Computed values

| Formula | Space group | Case | Functional | Remark | Result | experiment |
|---|---|---|---|---|---|---|
| HfAgCuIn | No. 216 | (110) slab, 9.2-Å-thick slab | GGA-PBEsol | - | electron work function 4.59 eV | - |
| Lu2O2Se | No. 194 | (11-20) slab, 5.6-Å-thick slab | vdW-DF-cx | - | E_vac − E_CBM 2.96 eV | - |
| Al2SiTe | I-42d | - | SevenNet-0 (machine-learned potential) | - | enthalpy of formation -0.17 eV/atom | - |
| Nb4Co4SiGe3 | No. 215 | - | GGA-PBEsol | - | modulus of rigidity (Hill average) 108.1 GPa; Hill-averaged Young's modulus 275.1 GPa; highest zone-center phonon frequency of the computed cell 353.8 cm-1; mixing energy relative to NbCoGe and NbCoSi in the F-43m structure 0.222 meV per atom; Poisson's ratio (Voigt–Reuss–Hill average) 0.272; polycrystalline longitudinal sound velocity 6.583 km/s | - |
| LaAgOSe | No. 129 | - | r²SCAN | - | calculated max. energy gap near E_F 1.674 eV; calculated occupied-unoccupied gap 1.674 eV | - |
| Sc2NiAl | No. 123 | - | r²SCAN | - | electronic DOS in a window of about ±0.2 eV centered on the Fermi energy 0.556 states/eV per atom; average electron speed at the Fermi level 3.974 10⁵ m/s | - |
| Ti4CrC2N3 | No. 160 | S dopant on a N site (site 1 of 3), 1 in every 12 substituted | GGA-PBEsol | doubtful | total spin moment per cell 4.44 Bohr magnetons | - |
| ScPd6Ga2 | No. 12 | (110) slab, 7.7-Å-thick slab | HISS | - | calculated bandgap energy 0.00 eV | - |
| Ti6In2O | No. 164 | (10-10) slab, 5.1-Å-thick slab | DFT-LDA | - | electronic DOS in a window of about ±0.2 eV centered on the Fermi energy 1.658 states/eV per atom | - |
| ε-In2S3 | - | Au dopant on an In site, 1 in every 12 substituted | GGA-PBEsol | - | calculated max. energy gap near E_F 0.322 eV; calculated occupied-unoccupied gap 0.322 eV | undoped In2S3 (β, I41/amd): band gap 2.0 eV (direct) |
| CsH2I | No. 59 | - | GGA-PBEsol | - | CBM effective mass 1.09 mₑ | - |
| Al2SiS | No. 122 | Se dopant on a S site, 10% Se-doped | TASK | - | calculated max. energy gap near E_F 1.827 eV; calculated occupied-unoccupied gap 1.827 eV | - |
| TaSn3S2Se6 | No. 10 | - | TM | - | electronic DOS in a window of about ±0.4 eV centered on the Fermi energy 0.212 states/eV per atom | - |
| Sc4WRu5 | No. 123 | - | SevenNet-l3i5 (machine-learned potential) | - | bulk modulus B 160 GPa | - |
| PdGeBi | C2/m | - | r²SCAN+rVV10 | doubtful: it includes the strain energy of another functional's geometry | enthalpy of formation -0.18 eV/atom | - |
| ST12 Ge | - | - | GFN1-xTB (tight binding) | - | V/N 22.4 Å3/atom | volume 20.45 Å³/atom (diffraction) |
| V2S | No. 129 | - | vdW-DF2 | - | electronic DOS in a window of about ±0.2 eV centered on the Fermi energy 0.730 states/eV per atom | - |
| ZrNbSb | Pnma | neutral Nb vacancy, 24-atom cell | GGA-PBEsol | - | electronic DOS in a window of about ±0.4 eV centered on the Fermi energy 0.504 states/eV per atom | - |
| Si2CN4 | No. 41 | Mn dopant on a Si site, 25% Mn-doped | HSE | - | calculated max. energy gap near E_F 1.524 eV; calculated occupied-unoccupied gap 1.524 eV; total spin moment per cell 3 Bohr magnetons | - |
| Pt3Cu2 | No. 83 | (110) slab, 8.6-Å-thick slab | r²SCAN | - | electron work function 4.92 eV | - |
| AgBS2 | - | (100)-oriented film, about 13 Å thick, orientation given in the ordered crystal's axes, with oxygen in place of the outermost sulfur | HSE | - | calculated smallest valence-to-conduction band gap at the same k-point 2.529 eV | - |
| HfPtNiZn | No. 119 | (100) slab, 9.9-Å-thick slab | HSEsol | - | electronic DOS in a window of about ±0.2 eV centered on the Fermi energy 0.498 states/eV per atom | - |
| Sc2TiO5 | Cmcm | (001) surface, 10.0 Å film | GGA-PBEsol | - | surface energy per unit area 0.95 J/m^2 | - |
| NiIn5 | No. 140 | - | OFR2 | - | electronic DOS in a window of about ±0.4 eV centered on the Fermi energy 0.343 states/eV per atom | - |